Computed values

Formula	Symmetry	Case	Functional	Average volume per atom [Å3/atom]	experimental value
Hg2SeTe	Pmmn, No. 59	-	DFT-r2SCAN	26	-
LiBiTi2O6	P4mm, No. 99	-	DFT-r2SCAN	13	-
Sc2GaAl3N6	P3m1, No. 156	-	r2SCAN+rVV10	9	-
Ga4SbAs3	Cm, No. 8	-	r2SCAN+D3(BJ)-ATM	24	-
ScAlN2	P3m1, No. 156	at 5 GPa	DFT-PBEsol	12	-
Zn2SiO4	I-42m, No. 121	at 3 GPa	DFT-PBEsol	12	Zn2SiO4 (R-3) at ambient pressure: volume = 12.46 Å³/atom (diffraction)
AgAsS	Pnma, No. 62	-	PET-OMAD-S (machine-learned potential)	23	-
Y2NiZn	Fm-3m, No. 225	-	SOGGA	20	-
TaCo2Ni	P4/mmm	-	PET-OMat-S (machine-learned potential)	12	-
La6LuScO2	Fm-3m, No. 225	+1% biaxial strain in the (001) plane	DFT-r2SCAN	28	-
YGaAl2N4	Pmm2, No. 25	+3.6% uniaxial strain along [010]	DFT-HSE06	12	-
CoAsO4	C2/m, No. 12	at 4 GPa	rVV10	10	-
Ag8Ge	I4/mmm, No. 139	-	r2SCAN+D3(BJ)	17	-
MgPtTe	F-43m, No. 216	-	DFT-r2SCAN	21	-
Fr2MoAgCl6	Fm-3m	-	optPBE-vdW	29	-
cubic perovskite CaSnO3	Pm-3m	-	DFT-r2SCAN	13	volume = 10.97 Å³/atom (diffraction)